Computed values

Zr<sub>5</sub>CN<sub>4</sub> (C2/m, no. 12) by LDA (remark: doubtful: it includes the strain energy of another functional's geometry) → heat of formation -2.16 eV per atom
Ta2CoCu (Amm2) by PET-OMat-S (machine-learned potential) (remark: doubtful: it relaxed to a cell whose proportions differ from the given one's by over 8%) → heat of formation 0.01 eV per atom
In<sub>3</sub>AlO<sub>6</sub> (indium aluminum oxide) (R3, no. 146) by LDA → heat of formation -2.28 eV per atom
W<sub>3</sub>MoSe<sub>6</sub>Te<sub>2</sub> (Pmm2, no. 25) by r2SCAN+rVV10 (remark: doubtful: it includes the strain energy of another functional's geometry) → heat of formation -0.49 eV per atom
Cs2AgYCl6 (Fm-3m) by PET-OMat-S (machine-learned potential) → heat of formation -2.04 eV per atom
Ga4As2NSb (Pm) by GGA-PBEsol (remark: doubtful: it includes the strain energy of another functional's geometry) → heat of formation -0.12 eV per atom
Cu<sub>2</sub>AuSn intermetallic (F-43m, no. 216) by GGA-PBEsol → heat of formation 0.04 eV per atom
CuAu-ordered InGaSb<sub>2</sub> by GGA-PBEsol → heat of formation -0.08 eV per atom
CdZn3Te4 (P3m1) by GGA-PBE → heat of formation -0.44 eV per atom
TlCuZrN2 (P-4m2) by r²SCAN → heat of formation -0.38 eV per atom
Zn<sub>2</sub>V<sub>3</sub>CoO<sub>8</sub> (zinc vanadium cobalt oxide) (Cmc2<sub>1</sub>, no. 36) by PBE+U → heat of formation -2.10 eV per atom
BaSrZr<sub>2</sub>O<sub>6</sub> (barium strontium zirconium oxide) (P4/mmm, no. 123) by GGA-PBE → heat of formation -3.28 eV per atom
NaLaTi<sub>2</sub>O<sub>6</sub> (sodium lanthanum titanium oxide) (P4/mmm, no. 123) by MS2 (remark: doubtful: it includes the strain energy of another functional's geometry) → heat of formation -3.13 eV per atom
Li<sub>2</sub>InSb (lithium indium antimonide) (P4/mmm, no. 123) by PET-OMat-S (machine-learned potential) → heat of formation -0.33 eV per atom
CoPt2Ni (P3m1) by LAK (remark: doubtful: it includes the strain energy of another functional's geometry) → heat of formation -0.07 eV per atom
KLaHf<sub>2</sub>Se<sub>6</sub> (potassium lanthanum hafnium selenide) (P4/mmm, no. 123) by r²SCAN (remark: doubtful: it includes the strain energy of another functional's geometry) → heat of formation -1.59 eV per atom
In<sub>4</sub>TeSe<sub>2</sub>S (R3m, no. 160) by r2SCAN+D4 (remark: doubtful: it includes the strain energy of another functional's geometry) → heat of formation -0.61 eV per atom
Br3Mg2PPb (P4/mmm) by PET-OMAD-S (machine-learned potential) → heat of formation -0.90 eV per atom
Tl<sub>2</sub>HgBiF<sub>6</sub> (thallium mercury bismuth fluoride) (Fm-3m, no. 225) by GGA-PBEsol → heat of formation -1.73 eV per atom
Al5P4As (I-4m2) by PET-OMAD-S (machine-learned potential) → heat of formation -0.54 eV per atom
Ba<sub>2</sub>LaAg<sub>3</sub>O<sub>6</sub> (barium lanthanum silver oxide) (P4/mmm, no. 123) by SevenNet-l3i5 (machine-learned potential) → heat of formation -1.60 eV per atom
In<sub>4</sub>Si<sub>3</sub>O<sub>12</sub> (I-43d, no. 220) by r²SCAN (remark: doubtful: it includes the strain energy of another functional's geometry) → heat of formation -2.25 eV per atom
NiO (P4/nmm) by LDA (remark: doubtful: it includes the strain energy of another functional's geometry) → heat of formation -0.66 eV per atom [experiment: NiO (Fm-3m): formation enthalpy -239.7 kJ/mol (298 K, Kubaschewski thermochemical tables)]
In3AlN3As (Pmmm) by PET-MAD-S 1.6 (machine-learned potential) → heat of formation 0.10 eV per atom